Simulation summary

formula	symmetry	system	method	remark	result	expt.
CuInSnTe4	I-4	-	PBEsol	-	isotropic shear modulus μ (Hill approximation) 15.66 GPa; VRH Young's modulus 39.23 GPa; elastic modulus C11 39.23 GPa; elastic modulus C12 17.15 GPa; elastic modulus C13 20.97 GPa; elastic modulus C33 41.83 GPa	-
HfTiCN	Pmn21	-	PBEsol+DMFT	-	largest paramagnetic-state d-shell local moment at long times 0.091 Bohr magnetons; max. d-shell μ_inst 1.465 Bohr magnetons; quasiparticle mass enhancement 1/Z 1.117	-
CsVOBrCl3	P1	-	HSE06	-	lowest zone-center optical phonon frequency (negative if imaginary) 26.95 cm-1	-
zinc-blende magnesium sulfide	-	-	PET-MAD-S 1.6+D3(BJ) (machine-learned potential)	without LO-TO splitting	highest phonon wavenumber at q = 0 (without LO–TO splitting) 345 cm-1	MgS (Fm-3m): highest zone-centre phonon = 240 cm⁻¹ (infrared spectroscopy)
TaMoVCrC2	P4mm	-	HSE06	-	bulk elastic modulus 294 GPa	-
TaW3	P4/mmm	-	PBEsol	-	V/N 16 Å³ per atom	-
Hf4C3N	Cmmm	-	PBEsol	without LO-TO splitting	highest phonon wavenumber at q = 0 (without LO–TO splitting) 700 cm-1	-
HfSn3S8	P2	-	r2SCAN	-	calculated VBM–CBM gap 0.2 eV	-
BaTiNb2O8	P-3m1	-3% uniaxial deformation along [11-20]	vdW-DF3-opt2	-	calculated E_g (direct) 2.939 eV	-
Cd5HgSe4Te2	P3m1	-	SCAN0	-	calculated VBM–CBM gap 1.3 eV	-
Hf2VSe4Te2	P3m1	on the lattice of Hf2SnSe4Te2	rVV10	-	total magnetic moment per atom 0.1 μB per atom	-
NaAg5Po2F2	I4/mmm	-	PBEsol+SOC	doubtful: it includes the strain energy of another functional's geometry	mixing energy relative to Na3PoF and Ag3PoF in the Pm-3m structure -22.62 meV/atom	-
CuAgZnSiSTe3	P1	biaxial ε_∥ = -1.6%, (001) plane	r2SCAN	-	lowest zone-center optical phonon frequency (negative if imaginary) 43.26 cm-1	-
YAu2Si2	I4/mmm	-	WC	-	V/N 18 Å³ per atom	-
ScInS2	R3m	-	MACE-MPA-0 (machine-learned potential)	-	isotropic shear modulus μ (Hill approximation) 21.41 GPa; VRH Young's modulus 54.14 GPa; elastic modulus C11 73.56 GPa; elastic modulus C12 22.79 GPa; elastic modulus C13 19.71 GPa; elastic modulus C33 72.98 GPa	-
MgTe	F-43m	+0.8% uniaxial strain along [001]	r2SCAN	-	lowest zone-center optical phonon frequency (negative if imaginary) 237.5 cm-1; direction-averaged lattice contribution to the thermal conductivity at 300 K 19.59 W m-1 K-1; 300 K lattice thermal conductivity (LTC) transverse to the c axis 19.41 W m-1 K-1; phonon thermal conductivity along the c-axis at 300 K 19.94 W m-1 K-1; orientation-averaged phonon thermal conductivity at 300 K for isotopically pure material 20.81 W m-1 K-1	-
Ge2SiC	Pmm2	biaxial ε_∥ = -1.5%, (001) plane	optPBE-vdW	doubtful: the k-mesh, or the interpolation on it, may be too coarse	strain energy 4.921 meV/atom; average in-plane normal stress (+ tensile, − compressive) -2.956 GPa	-
V2Pt	Fmmm	-	HSE06	-	N(E) within ~0.2 eV of E_F 0.796 states/eV per atom; average Fermi velocity 4.331 10⁵ m/s	-
Mn6SSe2Te3	Pm	on the lattice of Mg6SSe2Te3	r2SCAN	-	total magnetic moment per atom 2.5 μB per atom	-
ordered GaP0.5As0.25Sb0.25	P3m1	+1% uniaxial deformation along [1-100]	PET-OMat-S (machine-learned potential)	-	strain energy 0.634 meV/atom; uniaxial tensile stress (negative in compression) 0.875 GPa	-
ordered In0.5Ga0.5F3	R-3	-	PBEsol	doubtful	CTE ∥ c at 300 K -1.861 ppm/°C	-
CdInSbSe	R3m	-	TASK	-	m_e* 0.08 mₑ	-
Mg4Nb2Pd3Au3	I4/mmm	-	r2SCAN-L	-	V/N 17 Å³ per atom	-
TaPd3	I4/mmm	in the TaNi3 lattice	HSE06	-	N(E) within ~0.2 eV of E_F 0.212 states/eV per atom; average Fermi velocity 8.086 10⁵ m/s	-